DFT results

| Formula | Symmetry | System | Theory | Remark | Result | observed |
|---|---|---|---|---|---|---|
| trigonal MoSeS | P-3m1 | uniaxially strained by -1.5% along [11-20], zero transverse strain | r2SCAN+D3(BJ) | - | computed band gap 0.80 eV | MoSeS (Janus 1H monolayer, P3m1): optical gap = 1.75 eV (monolayer, 77 K, photoluminescence) |
| monoclinic InBN2 | C2/m | - | DFT-LDA | doubtful: the gap is so narrow that the bands may be inverted | directionally averaged hole effective mass (harmonic mean) 1.321 mₑ | - |
| TaNbBi2 | Imm2 | - | PET-OMAD-S (machine-learned potential) | - | compression modulus 118 GPa | - |
| monoclinic Hf2TiVO8 | Pm | +2.25% (010) biaxial strain | GGA-PBEsol | - | largest on-site spin moment 0.927 Bohr magnetons; mean in-plane stress σ∥ (positive = tensile) 4.742 GPa | - |
| TaBi2SbO10 | P4mm | at 4.5 GPa | PET-OMat-S (machine-learned potential) | - | average volume per atom 19.6 Å³ per atom | - |
| NaCl-type GaAs | - | - | r²SCAN | - | compression modulus 86 GPa | GaAs (zincblende, F-43m): bulk modulus = 77 GPa |
| hexagonal HfSiC2 | P63mc | - | r²SCAN | - | computed band gap 1.34 eV | - |
| Ta4AlC3 MAX phase | - | - | DFT-LDA | - | mean density of states in a window of roughly ±0.4 eV centred on EF 0.309 states/eV per atom | - |
| orthorhombic Ti3Mo5N8 | Pmm2 | - | r2SCAN+rVV10 | doubtful: it includes the strain energy of another functional's geometry | formation energy from the elements -1.12 eV per atom | - |
| cubic CdPdAl2 | Fm-3m | - | revPBE | - | average volume per atom 17.3 Å³ per atom | - |
| monoclinic In5AlP2As4 | Pm | biaxially strained by -2.4% in the (001) plane, cell otherwise fixed | PBE0 | - | computed Eg^dir 1.693 eV | - |
| Mn6RuPtN2 | P4/mmm | +2% biaxial strain in the (110) plane, other dimensions held | GGA-PBE | doubtful | mean nearest-neighbour (NN) spacing 2.117 Å; smallest first-neighbour distance of nitrogen 1.964 Å; longest N–X distance (X = first-shell neighbor) 1.991 Å | - |
| Mn11HgO16 | C2 | - | PBE+U | - | average volume per atom 12.1 Å³ per atom | - |
| Ga2SeS | - | 2D sheet | DFT-LDA | doubtful | E_vac − E_VBM 6.13 eV | - |
| tetragonal CuAl | P4/mmm | keeping the TiAl lattice | EAM (force field) | without LO-TO splitting | highest Γ-point phonon frequency 159 1/cm | - |
| monoclinic CaBrCl | P2/m | -1.2% (001) biaxial strain | GGA-PBEsol | - | energy relative to the unstrained structure -0.063 meV atom⁻¹; mean in-plane stress σ∥ (positive = tensile) -0.168 GPa | - |
| monoclinic NaLiNbO2 | Cm | keeping the NaLiVO2 lattice | GGA-PBEsol | - | computed band gap 0.00 eV | - |
| Pb2GeSe3 | P-3m1 | +1% biaxial strain in the (10-10) plane, other dimensions held | GGA-PBEsol | - | mean nearest-neighbour (NN) spacing 2.936 Å; smallest first-neighbour distance of germanium 2.837 Å; longest Ge–X distance (X = first-shell neighbor) 2.854 Å | - |
| trigonal In2AlGaN4 | P3m1 | +0.8% uniaxial deformation along [11-20] | GGA-PBEsol | - | unit-cell parameter a 3.330 Å; lattice parameter c 10.93 Å; crystallographic density Dx 6.015 g/cm^3; mean nearest-neighbour (NN) spacing 1.973 Å; smallest first-neighbour distance of aluminum 1.867 Å; longest Al–X distance (X = first-shell neighbor) 2.003 Å | - |
| trigonal Ge2As2Te5 | P-3m1 | - | rev-vdW-DF2 | - | average electron effective mass 0.08 mₑ | - |
| CsCl-type LuAu | - | +1% (001) biaxial strain | GGA-PBEsol | doubtful | energy relative to the unstrained structure -0.934 meV atom⁻¹ | - |
| ZnSiO3 | C2/m | +2% uniaxial strain along [010] | rigid-ion Morse (force field) | doubtful: it relaxed to a cell whose proportions differ from the given one's by over 8% | energy relative to the unstrained structure 2.511 meV atom⁻¹; tension-positive uniaxial stress 3.566 GPa | - |
| rhombohedral Bi3Fe3S8 | R-3m | - | MACE-MPA-0 (machine-learned potential) | - | frequency of the lowest Γ-point optical mode (negative values denote imaginary frequencies) 32.00 1/cm | - |
| Al4PAs3 | Pmm2 | +1% biaxial strain in the (001) plane | GGA-PBEsol | doubtful | low-frequency dielectric constant 11.4 | - |